{"formula": "B-tantalum pentoxide", "sg": "C2/c", "case": "-1.5% isotropic strain within the (001) plane", "xc": "r2SCAN+SOC", "volume [Å³/atom]": 11.7, "observed": "unstrained Ta2O5 (Pmmm): volume = 12.73 Å³/atom (diffraction)"}
{"formula": "rock-salt scandium monosulfide", "xc": "PBEsol", "lattice constant a [Å]": 5.152, "density [g/cm³]": 3.741, "mean distance to the nearest neighbour [Å]": 2.576, "mean distance from Sc to its 6 nearest neighbours [Å]": 2.576, "observed": "a = 5.19 Å (NaCl type, 298 K), density = 3.66 g/cm³ (x-ray)"}
{"formula": "Ta₂VCo₂Ru", "sg": "C2/m", "xc": "PBEsol", "lowest optical phonon at the zone centre (negative if imaginary) [cm⁻¹]": 78.42}
{"formula": "K2PdO2", "sg": "Immm", "xc": "PBEsol", "lowest optical phonon at the zone centre (negative if imaginary) [cm⁻¹]": 99.06}
{"formula": "magnesium chromate", "sg": "P2₁/c", "case": "cell parameters taken from MgMoO₄", "xc": "HSE06", "remark": "without LO-TO splitting", "highest zone-center phonon [cm-1]": 1018}
{"formula": "CsRbLi₄AsP", "sg": "Pmm2", "xc": "r2SCAN+rVV10", "formation energy [eV/atom]": -0.68}
{"formula": "MgTiAu₂", "sg": "P6₃/mmc", "xc": "r2SCAN", "remark": "doubtful", "resistivity at 300 K [μΩ cm]": 121.8}
{"formula": "AlBNP", "sg": "Pmm2", "case": "-2% isotropic strain within the (010) plane", "xc": "HSE06", "remark": "without LO-TO splitting", "highest zone-center phonon [cm-1]": 855}
{"formula": "CdAlBiTe", "sg": "R3m", "xc": "r2SCAN", "electron effective mass [m_e]": 0.03}
{"formula": "Ti₂ZrS₄Se₂", "sg": "P3m1", "case": "(0001)-plane biaxial strain: +1%, cell clamped out of plane", "xc": "rVV10", "density of states within about 0.2 eV of the Fermi level [states/eV per atom]": 0.207, "energy relative to the unstrained cell [meV/atom]": 1.855, "mean in-plane stress, positive in tension [GPa]": 1.376}
{"formula": "BeZnSe₂", "sg": "I-42d", "xc": "PET-MAD-S 1.6 (machine-learned potential)", "formation energy [eV/atom]": -0.91}
{"formula": "MoCu4Al3", "sg": "P4/mmm", "case": "on the lattice of MoRu4Al3", "xc": "mTASK", "density of states within about 0.2 eV of the Fermi level [states/eV per atom]": 0.349, "spin polarisation near the Fermi level [%]": 24.73, "largest spin moment on one atom [μB]": 1.652}
{"formula": "K₃YLu₂Te₆", "sg": "C2/m", "xc": "HSE06", "remark": "doubtful", "electron effective mass [m_e]": 0.46}
{"formula": "Fe3Al2Pb", "sg": "P-6m2", "xc": "PBEsol", "bulk modulus [GPa]": 127}
{"formula": "A15 V3Ge", "sg": "Pm-3n", "case": "-1.5% uniaxial strain along [001]", "xc": "rVV10", "volume [Å³/atom]": 13.6, "observed": "unstrained V3Ge (Pm-3n): volume = 13.65 Å³/atom (diffraction)"}
{"formula": "LaAlTe₂", "sg": "Pm", "case": "uniaxially strained by -1.2% along [001]", "xc": "PBEsol", "volume [Å³/atom]": 28.0}
{"formula": "CoSnCl₄F₂", "sg": "P-1", "xc": "r2SCAN", "longitudinal speed of sound in a polycrystal [km/s]": 4.095, "transverse speed of sound in a polycrystal [km/s]": 2.445, "elastic Debye temperature [K]": 293.0}
{"formula": "ScTi₂InN", "sg": "P4/mmm", "xc": "PET-OMat-S (machine-learned potential)", "remark": "doubtful: the cell and its end members may not have kept one structure", "energy of mixing from Ti3InN and Sc3InN in the Pm-3m structure [meV/atom]": 23.64}
{"formula": "tetragonal strontium titanate", "xc": "MACE-MPA-0 (machine-learned potential)", "formation energy [eV/atom]": -3.30, "observed": "SrTiO3 (Pm-3m): formation enthalpy = -1672.4 kJ/mol (298 K)"}
{"formula": "InGaBAlP4", "sg": "Pm", "case": "-3.6% uniaxial strain along [001]", "xc": "HSE06", "calculated band gap [eV]": 1.26}
{"formula": "HgZn3TeSe3", "sg": "Pm", "xc": "AM05", "volume [Å³/atom]": 25.5}
{"formula": "NaSrLaBr₆", "sg": "P3", "xc": "r2SCAN", "calculated band gap [eV]": 3.57}
{"formula": "NbTaAl", "sg": "Imma", "case": "cell parameters taken from NbWAl", "xc": "PBEsol", "remark": "without LO-TO splitting", "highest zone-center phonon [cm-1]": 537}
{"formula": "In₃AlSb₃As", "sg": "Cm", "xc": "PET-OMat-S (machine-learned potential)", "volume [Å³/atom]": 33.0}
{"formula": "Sc₃InO", "sg": "Pm-3m", "xc": "HSE12", "calculated band gap [eV]": 0.00}
{"formula": "AlF3", "sg": "Pm-3m", "xc": "r2SCAN", "static dielectric constant": 4.6, "observed": "AlF3 (R-3c): static permittivity = 6"}
{"formula": "Lu₂PdAl₆", "sg": "P-3m1", "xc": "PBEsol", "density of states within about 0.2 eV of the Fermi level [states/eV per atom]": 0.453, "shear modulus (Hill average) [GPa]": 39.75, "Young's modulus (Hill average) [GPa]": 104.4, "elastic constant C11 [GPa]": 165.4, "elastic constant C12 [GPa]": 50.30, "elastic constant C13 [GPa]": 71.69}
{"formula": "RbTcF6", "sg": "Fm-3m", "case": "+3% biaxial strain in the (110) plane", "xc": "PBEsol", "lowest optical phonon at the zone centre (negative if imaginary) [cm⁻¹]": 14.05}
{"formula": "zinc-blende gallium bismuthide", "xc": "PBEsol", "density of states within about 0.4 eV of the Fermi level [states/eV per atom]": 0.120, "shear modulus (Hill average) [GPa]": 21.49, "Young's modulus (Hill average) [GPa]": 55.09, "elastic constant C11 [GPa]": 61.14, "elastic constant C12 [GPa]": 32.59, "elastic constant C44 [GPa]": 28.26}
{"formula": "CuAlSiSe4", "sg": "I-4", "xc": "PBEsol", "remark": "doubtful", "hole mass (harmonic mean over directions) [m_e]": 0.424}
{"formula": "ScAlN₂", "sg": "P-4m2", "case": "-1% isotropic strain within the (001) plane", "xc": "PET-OMat-S+D3(BJ) (machine-learned potential)", "volume [Å³/atom]": 12.2}
{"formula": "NiAs-type BaO", "sg": "P63/mmc", "xc": "DD-r2SCANH", "calculated smallest direct gap [eV]": 4.578, "observed": "BaO (NaCl type, Fm-3m): smallest direct gap = 3.98 eV (single crystal, 2 K, direct gap at X point)"}